{"compound": "Mg2In3AlO8", "space_group": "R-3m", "method": "PET-OMAD-S (machine-learned potential)", "V/N [Å³ per atom]": 12.0}
{"compound": "Ca2HfVSb4", "space_group": "P2/m", "system": "on the lattice of Ca2HfZrSb4", "method": "PBEsol+DMFT", "theoretical band gap E_g [eV]": 0.00}
{"compound": "BN4PSi", "space_group": "R3", "method": "PBEsol", "remark": "without LO-TO splitting", "top zone-centre optical mode [cm⁻¹]": 1372}
{"compound": "CaIrO3-type MgO3Si", "method": "r2SCAN+D3(BJ)", "V/N [Å³ per atom]": 8.0, "experimental value": "MgO3Si (Pbca): volume = 10.43 Å³/atom (diffraction)"}
{"compound": "TaMoRu3Ag3", "space_group": "P-6m2", "method": "HSE06", "theoretical band gap E_g [eV]": 0.00}
{"compound": "GdInPd2", "space_group": "Immm", "method": "PBEsol", "magnetization M [Bohr magnetons per atom]": 1.80}
{"compound": "Pb2SSe2Sn2Te", "space_group": "Cm", "system": "+1.6% [010] uniaxial strain, lateral dimensions fixed", "method": "r2SCAN0", "theoretical band gap E_g [eV]": 1.46}
{"compound": "FeRbSe2", "space_group": "C2/c", "system": "(010) plane strained biaxially by -0.8%", "method": "HSE06", "V/N [Å³ per atom]": 31.3}
{"compound": "NPtTa3", "space_group": "Pmmm", "method": "HSE06", "D(E) averaged from about 0.2 eV below to about 0.2 eV above E_F [states/eV per atom]": 0.462}
{"compound": "AlIn4P4Sb", "space_group": "R3m", "method": "r2SCAN", "ΔE_f [eV per atom]": -0.36}
{"compound": "InLiPdZr", "space_group": "F-43m", "method": "PBE0", "theoretical smallest direct gap [eV]": 2.061}
{"compound": "KAgZn3O4", "space_group": "Cm", "system": "+2.4% biaxial strain in the (010) plane", "method": "PBEsol", "V/N [Å³ per atom]": 13.7}
{"compound": "Al5NiSc3", "space_group": "P-62m", "method": "SCAN", "ΔE_f [eV per atom]": -0.62}
{"compound": "Hf3ZrO8", "space_group": "P1", "method": "r2SCAN", "average nearest-neighbor distance around Zr (CN = 7) [angstrom]": 2.165}
{"compound": "FrCs2I3F6", "space_group": "C2/m", "method": "PBEsol", "relative permittivity ε_r (electronic contribution, averaged over directions)": 2.918, "long-wavelength refractive index n_∞ averaged over polarisation directions": 1.708}
{"compound": "V2Ni", "space_group": "Fmmm", "system": "-1% biaxial strain in the (010) plane", "method": "PET-OMat-S (machine-learned potential)", "remark": "without LO-TO splitting", "top zone-centre optical mode [cm⁻¹]": 294}
{"compound": "F6Li2Sn", "space_group": "P-31m", "method": "PET-MAD-S 1.6 (machine-learned potential)", "V/N [Å³ per atom]": 10.6}
{"compound": "rhombohedral Se", "space_group": "R-3", "method": "HSE06+D3", "remark": "without LO-TO splitting", "top zone-centre optical mode [cm⁻¹]": 266, "experimental value": "Se (trigonal, P3121): highest zone-centre phonon = 233 cm⁻¹ (vibrational spectroscopy)"}
{"compound": "CuAl5", "space_group": "P-3m1", "method": "LDA", "D(E) averaged from about 0.2 eV below to about 0.2 eV above E_F [states/eV per atom]": 0.410}
{"compound": "Ba4PSb3Zn2", "space_group": "Cm", "method": "PBEsol", "remark": "without LO-TO splitting", "top zone-centre optical mode [cm⁻¹]": 244}
{"compound": "Rb2ZnCl4", "space_group": "I4/mmm", "method": "HSE06", "lowest Γ-point phonon frequency excluding acoustic modes (imaginary reported as negative) [cm⁻¹]": 42.19}
{"compound": "As2Ga3In3Sb4", "space_group": "P3m1", "method": "r2SCAN", "remark": "without LO-TO splitting", "top zone-centre optical mode [cm⁻¹]": 248}
{"compound": "Ba3Ca4O7", "space_group": "Immm", "method": "MACE-MPA-0 (machine-learned potential)", "lowest Γ-point phonon frequency excluding acoustic modes (imaginary reported as negative) [cm⁻¹]": -123.9}
{"compound": "B11 AgTi", "system": "+2.4% [110] uniaxial strain, lateral dimensions fixed", "method": "HISS", "theoretical band gap E_g [eV]": 0.00}
{"compound": "F2SSr2", "space_group": "P-3m1", "method": "PBEsol", "theoretical smallest direct gap [eV]": 3.509}
{"compound": "AsBiCa2Cs2", "space_group": "P4mm", "method": "SCAN", "theoretical smallest direct gap [eV]": 1.564}
{"compound": "post-perovskite GeMgO3", "space_group": "Cmcm", "system": "+1.5% [010] uniaxial strain", "method": "HSE06", "theoretical smallest direct gap [eV]": 4.660, "experimental value": "unstrained GeMgO3 (Pbca): optical gap = 5.68 eV (polycrystal, 295 K, diffuse reflectance)"}
{"compound": "AuTi2", "space_group": "I4/mmm", "method": "MS-B86bl", "D(E) averaged from about 0.2 eV below to about 0.2 eV above E_F [states/eV per atom]": 0.425, "Fermi velocity averaged over the Fermi surface [10⁵ m/s]": 4.164}
{"compound": "Cu2MgSc", "space_group": "Fm-3m", "method": "PBEsol", "Debye temperature from elastic constants [K]": 373.3}
{"compound": "As4Ga2SnZn", "space_group": "I-42m", "method": "r2SCAN", "crystallographic density D_x [g cm⁻³]": 5.391, "mean distance to the closest neighbouring atom [angstrom]": 2.474, "unit-cell edge length a [angstrom]": 5.761, "lattice parameter c [angstrom]": 11.57, "⟨d_NN⟩ (Zn site, 4-fold coordination) [angstrom]": 2.448}
{"compound": "Se3SnTe3Zr2", "space_group": "P3m1", "method": "r2SCAN+rVV10", "remark": "doubtful", "D(E) averaged from about 0.2 eV below to about 0.2 eV above E_F [states/eV per atom]": 0.178}
{"compound": "α-P2W", "system": "+3% [100] uniaxial strain", "method": "PBEsol", "lowest Γ-point phonon frequency excluding acoustic modes (imaginary reported as negative) [cm⁻¹]": 125.1}